First-principles data

vdW-DF gives Mg4Ag3Au (space group Im-3m) (-1.5% biaxial strain in the (001) plane) a density of states within about 0.2 eV of the Fermi level of 0.284 states/eV per atom.

TPSS predicts that BaSrFeBiO6 (space group F-43m) (+3.6% isotropic strain within the (001) plane) (remark: not the ground state; doubtful) has a density of states within about 0.2 eV of the Fermi level of 0.057 states/eV per atom and a spin polarisation near the Fermi level of 13.69 %.

AM05 predicts that BaPt5 (space group P6/mmm) (biaxially strained by +1% in the (11-20) plane, cell otherwise fixed) has a density of states within about 0.2 eV of the Fermi level of 0.653 states/eV per atom.

revTPSS predicts that IrCuAl6 (space group P-6m2) (P = 10 GPa) has a density of states within about 0.2 eV of the Fermi level of 0.303 states/eV per atom.

DFT-PBEsol predicts that LiMnAs (space group P4/nmm) (uniaxial strain ∥ [110]: -1%) has a density of states within about 0.2 eV of the Fermi level of 0.410 states/eV per atom, a spin polarisation near the Fermi level of 15.75 %, a largest spin moment on one atom of 1.673 μB, an energy relative to the unstrained cell of 0.941 meV/atom and a uniaxial stress, positive in tension of -1.888 GPa. Measurements on unstrained LiMnAs (tetragonal, antiferromagnetic, P4/nmm) find an ordered moment of 3.72 μB (for Mn, 1.6 K, neutron powder diffraction).

SCAN predicts that In2Sn5 (space group C2/m) has a density of states within about 0.2 eV of the Fermi level of 0.481 states/eV per atom.

DFT (r2SCAN) gives rock-salt ZrN a density of states within about 0.2 eV of the Fermi level of 0.320 states/eV per atom and a mean Fermi velocity of 10.54 10⁵ m/s.

revTPSS predicts that Au2P (space group Fd-3m) has a density of states within about 0.2 eV of the Fermi level of 0.265 states/eV per atom.

DFT-PBEsol predicts that simple cubic Si (-2% isotropic strain within the (111) plane) has a density of states within about 0.2 eV of the Fermi level of 0.408 states/eV per atom, a mean Fermi velocity of 13.35 10⁵ m/s, an energy relative to the unstrained cell of 2.491 meV/atom and a mean in-plane stress, positive in tension of 0.391 GPa.

DFT-PBEsol predicts that Ta3WC4 (space group R-3m) (P = 20 GPa) has a density of states within about 0.2 eV of the Fermi level of 0.318 states/eV per atom.

rSCAN gives Ta2WMo2 (space group Fmmm) (+1.5% isotropic strain within the (001) plane) a density of states within about 0.2 eV of the Fermi level of 0.555 states/eV per atom, an energy relative to the unstrained cell of 8.149 meV/atom and a mean in-plane stress, positive in tension of 5.131 GPa.

DFT-PBEsol gives ScCu (space group Pm-3m) (at the lattice parameters of YCu) a density of states within about 0.2 eV of the Fermi level of 0.813 states/eV per atom and a mean Fermi velocity of 4.323 10⁵ m/s.

DFT-PBEsol gives Ta (space group Fm-3m) a density of states within about 0.2 eV of the Fermi level of 1.203 states/eV per atom and a mean Fermi velocity of 5.708 10⁵ m/s.

revTPSS gives TaW2N3 (space group Cm) (at the lattice parameters of TaNb2N3) a density of states within about 0.2 eV of the Fermi level of 0.454 states/eV per atom.

DFT-PBEsol predicts that ordered AuIn0.5Ga0.5O2 (space group C2/m) (uniaxial strain ∥ [001]: -2%) has a density of states within about 0.2 eV of the Fermi level of 0.133 states/eV per atom, an energy relative to the unstrained cell of 2.732 meV/atom and a uniaxial stress, positive in tension of -3.150 GPa.

DFT (LDA) predicts that ScIrSb (space group P-62m) has a density of states within about 0.2 eV of the Fermi level of 0.577 states/eV per atom.

PW91 predicts that LaRh2As2 (space group P4/nmm) has a density of states within about 0.2 eV of the Fermi level of 0.682 states/eV per atom.

LDA (VWN) gives Au3CuBi4 (space group P2/m) a density of states within about 0.2 eV of the Fermi level of 0.407 states/eV per atom.

LDA (VWN) gives AuCuSn2 (space group P-3m1) a density of states within about 0.2 eV of the Fermi level of 0.327 states/eV per atom and a mean Fermi velocity of 11.46 10⁵ m/s.

DFT-PBEsol gives Co2PBr (space group P-6m2) (-0.5% isotropic strain within the (0001) plane) (remark: doubtful) a density of states within about 0.2 eV of the Fermi level of 0.490 states/eV per atom.

DFT (r2SCAN) predicts that ordered Ta0.2Nb0.8P (space group R-3m) has a density of states within about 0.2 eV of the Fermi level of 0.673 states/eV per atom.

DFT-PBE gives hcp Zn (space group P63/mmc) a density of states within about 0.2 eV of the Fermi level of 0.195 states/eV per atom and a mean Fermi velocity of 14.62 10⁵ m/s.

DFT (LDA) gives WTiSi2 (space group Pmc21) a density of states within about 0.2 eV of the Fermi level of 0.721 states/eV per atom.

DFT-PBEsol gives ZnSiN2 (space group P-6m2) (P = 6 GPa) a density of states within about 0.2 eV of the Fermi level of 0.356 states/eV per atom and a mean Fermi velocity of 3.937 10⁵ m/s.

DFT (r2SCAN) gives CSi7 (space group Amm2) a density of states within about 0.2 eV of the Fermi level of 0.056 states/eV per atom.

DFT (r2SCAN) gives NbO2 (space group I41/amd) (-0.5% isotropic strain within the (110) plane) a density of states within about 0.2 eV of the Fermi level of 0.236 states/eV per atom, an energy relative to the unstrained cell of 0.625 meV/atom and a mean in-plane stress, positive in tension of -1.400 GPa.

DFT-PBEsol gives Cr3Si-type Mo3Pt a density of states within about 0.2 eV of the Fermi level of 1.011 states/eV per atom.

DFT-PBE gives Hf3Nb2 (space group P3m1) a density of states within about 0.2 eV of the Fermi level of 1.324 states/eV per atom.

DFT-PBE predicts that HfVS4 (space group P-4m2) has a density of states within about 0.2 eV of the Fermi level of 0.555 states/eV per atom, a spin polarisation near the Fermi level of 83.26 % and a largest spin moment on one atom of 1.567 μB.

LAK gives NbTaCSi (space group R3m) (P = 10 GPa) a density of states within about 0.2 eV of the Fermi level of 0.605 states/eV per atom and a mean Fermi velocity of 5.313 10⁵ m/s.

vdW-DF-C09 gives CuIn (space group Imma) a density of states within about 0.2 eV of the Fermi level of 0.290 states/eV per atom and a mean Fermi velocity of 10.83 10⁵ m/s.

DFT (r2SCAN) predicts that ordered Al0.75In0.25 (space group I4/mmm) (+2% isotropic strain within the (001) plane) has a density of states within about 0.2 eV of the Fermi level of 0.398 states/eV per atom and a mean Fermi velocity of 14.24 10⁵ m/s.